Simulation summary

ordered Hf₀.₅Ti₀.₅C in P4/mmm / DFT (r2SCAN) (remark: doubtful: it includes the strain energy of another functional's geometry) / enthalpy of mixing ΔH_mix from the Fm3̄m end members TiC and HfC 62.63 meV atom⁻¹
zinc-blende aluminum phosphide in F4̄3m, under uniaxial strain of +0.8% in the [001] direction / r2SCAN+D4 / me* 0.32 m_0
PtZn in P6̄m2, using the LiPt cell parameters / BLYP / resistivity–mean free path product in the basal plane 7.724 10⁻¹⁶ Ω m² / ρ0λ along c 7.316 10⁻¹⁶ Ω m²
rutile germanium dioxide in P4₂/mnm, pressurized to 6 GPa / GW (G0W0 from PBE) / calculated minimum direct energy gap 4.025 eV [expt.: GeO2 (rutile, P42/mnm) at ambient pressure: band gap = 4.68 eV (10 K, optical absorption)]
Na4H3Cl in Pm-3m / AM05 / harmonic mean of the directional hole effective masses 1.285 m_0
LiNaSe in F4̄3m / PET-OMAD-S (machine-learned potential) / volume 22.2 Å^3/atom
GaBAs₂ in P4̄m2, under biaxial strain of +1% in the (001) plane / DFT (PBEsol) / volume 18.2 Å^3/atom
ZrTaNb2N4 in P-6m2 / DFT (PBEsol) / second-order elastic constant C33 649.6 GPa / second-order elastic constant C44 182.8 GPa / Poisson's ratio from the Hill-averaged bulk and shear moduli 0.245 / polycrystalline longitudinal sound velocity 7.708 km s⁻¹ / polycrystalline shear wave velocity 4.482 km s⁻¹ / θD^el 671.3 K
Sc₂BC₂ in I4/mmm / vdW-DF-C09 / density of states within about 0.2 eV of the Fermi energy 0.362 states/eV per atom
rutile tin dioxide in P4₂/mnm, under biaxial strain of -1.6% in the (001) plane / DFT (PBEsol) / cell parameter a 4.699 Å / c 3.260 Å / density ρ 6.954 g cm⁻³ / mean distance to the closest neighbouring atom 2.038 Å / min. O–1NN distance 2.038 Å / distance from O to its farthest first-shell neighbor 2.075 Å [expt.: unstrained SnO2 (P42/mnm): density = 6.95 g/cm³ (298 K); unstrained SnO2 (rutile, P42/mnm): a = 4.74, c = 3.19 Å]
Ag in Fm-3m / DFT (r2SCAN) / electron-phonon coupling parameter 0.140 / mean free path le of conduction electrons at 300 K 49.37 nm [expt.: electron–phonon coupling constant = 0.13 (recommended thermodynamic lambda)]
rock-salt rubidium chloride / DFT (PBEsol) / density ρ 2.870 g cm⁻³ / mean distance to the closest neighbouring atom 3.270 Å / cell parameter a 6.541 Å / average distance from the Rb site to its 6 nearest neighbors 3.270 Å [expt.: density = 2.76 g/cm³ (NaCl type), a = 6.57 Å (NaCl structure)]
RuLaSi in P6₃/mmc / PET-OMAD-S (machine-learned potential) / ΔEf -0.61 eV/atom
antiperovskite La3InN in Pm-3m / DFT (r2SCAN) / volume 27.1 Å^3/atom [expt.: volume = 26.96 Å³/atom (diffraction)]
rock-salt SiC in Fm-3m / DFT (PBEsol) / volume 8.2 Å^3/atom [expt.: SiC (R3m): volume = 10.36 Å³/atom (diffraction)]
wurtzite boron nitride / PET-OMAD-S (machine-learned potential) / volume 5.9 Å^3/atom [expt.: BN (F-43m): volume = 5.91 Å³/atom (diffraction)]